Calculated properties

Crystal	Symmetry	Case	measured	Theory	Remark	Result
trigonal PtBi₂	P31m	-	PtBi2 (Pa-3): volume = 25.09 Å³/atom (diffraction)	DFT (PBE)	-	volume 27.1 Å3/atom
Ga₃Al₃P₅As	Pmm2	silicon on the phosphorus site (Si_P) (site 1 of 3), 1 out of 10	-	DFT (PBE)	doubtful	total spin magnetic moment of the cell 0.436 μB; maximum site-projected spin moment 0.054 μB
ZnO	F-43m	-	band gap = 3.27 eV (zinc blende)	PBE0@PBE	-	calculated widest gap in the density of states around E_F 3.087 eV; calculated energy separation between the highest filled and lowest empty states 3.087 eV
BaSrO2	P4/mmm	(110) surface, 8.2 Å film	-	HSE06@PBE	-	calculated bandgap 3.18 eV